Calculated properties

| crystal | symmetry | case | expt. | theory | remark | calculated band gap [eV] |
|---|---|---|---|---|---|---|
| ZrGeSi₄N₈ | #6 | - | - | HSEsol | - | 3.84 |
| ordered Sn₀.₂₅Si₀.₂₅Ge₀.₅ | #6 | uniaxial strain ∥ [001]: +2% | - | DFT-PBEsol | - | 0.00 |
| ZrTi3Si4 | Pmm2 | - | - | TPSS | - | 0.00 |
| ordered MoS₁.₅Te₀.₅ | #156 | - | - | GW (G0W0@PBEsol) | - | 0.76 |
| CdPb₃Te₄ | #123 | - | - | DFT-HSE06 | doubtful: the gap is so narrow that the bands may be crossed or inverted | 0.10 |
| SnHfS₄ | #164 | - | - | DFT (LDA) | - | 0.56 |
| Al3PAsSb | Cm | - | - | GW (G0W0@PBE) | - | 1.48 |
| ScAl3O6 | Cm | - | - | TPSS | - | 4.27 |
| NbBiBa₂O₆ | #123 | pressure: 2 GPa | NbBiBa2O6 (double perovskite, R-3): band gap 2.8 eV (film, 300 K, UV-vis-NIR absorption) | DFT (LDA) | - | 0.00 |
| Al₂GaB₃Sb₆ | #156 | - | - | DFT-r2SCAN | - | 0.00 |
| ZrO₂ | #137 | - | band gap 5.8 eV (tetragonal) | GW (G0W0@PBE) | - | 5.47 |
| AlSc₂InN₄ | #115 | biaxially strained by +0.75% in the (001) plane | - | DFT (LDA) | - | 1.89 |
| wurtzite BP | P63mc | - | BP (zinc blende, F-43m): band gap 2.0 eV | PBE0 | - | 2.49 |
| SnSSe | R3m | on the lattice of MoSSe | SnSSe (alloy, P-3m1): band gap 1.59 eV (nanostructure, diffuse reflectance) | PBE+D3(BJ) | - | 0.00 |
| AlB2-type NbB₂ | - | uniaxial strain ∥ [11̄00]: +1% | unstrained NbB2 (P6/mmm): band gap 0 eV (a metal, no gap) | DFT-PBEsol | - | 0.00 |
| Pb3ZrHf2O9 | P4/mmm | at 2.5 GPa | - | HSE06@PBE | - | 3.49 |
| TiNbSr₂O₆ | #123 | pressure: 16 GPa | - | DFT-PBEsol | - | 0.00 |
| ordered AlP₀.₅As₀.₅ | #115 | - | - | GW (G0W0@PBE) | - | 2.09 |
| CrNaO₂ | #12 | - | - | DFT-HSE06 | - | 4.54 |
| Co₂Mo | #227 | biaxially strained by +2.4% in the (001) plane | - | rev-vdW-DF2 | - | 0.00 |
| GeSi3 | R3m | - | - | DFT-PBE | - | 0.55 |
| ordered Sc₀.₅In₀.₅N | #166 | uniaxial strain ∥ [0001]: +1.5% | - | GW (G0W0@PBE) | - | 2.51 |
| Sr2HfPbO6 | P4/mmm | - | - | DFT-PBE | - | 1.59 |
| ordered PbSe₀.₅Te₀.₅ | #115 | - | PbSe0.5Te0.5 (alloy, Fm-3m): band gap 0.3 eV (300 K, optical gap) | rev-vdW-DF2 | - | 0.20 |
| ordered Hf₀.₅Ti₀.₅O₂ | #115 | - | Hf0.5Ti0.5O2 (orthorhombic, Pbcn): optical gap 3.42 eV (nanostructure, nanocrystalline sputtered film, allowed indirect transition, optical transmission) | DFT (LDA) | - | 2.33 |
| Cu₃CsO₂ | #164 | - | - | GW (G0W0@PBEsol) | - | 2.45 |
| TiSrO₃ | #160 | - | TiSrO3 (perovskite, Pm-3m): band gap 3.25 eV (ellipsometry) | DFT-HSE06 | - | 3.32 |
| NbPO₅ | #9 | constrained to the NbSbO₅ lattice | - | r2SCANh | - | 3.90 |
| VWO₄ | #51 | uniaxial strain ∥ [100]: -0.5% | - | DFT-PBE | - | 0.00 |
| In3Al3P4As2 | Cm | +1.6% biaxial strain in the (010) plane | - | HSE06@PBE | - | 1.91 |
| Sn₄PbTe₅ | #139 | - | - | BLYP | - | 0.30 |
| HfTi3Si4 | Pm | Pm order with 30% unlike pairs | - | WC | - | 0.00 |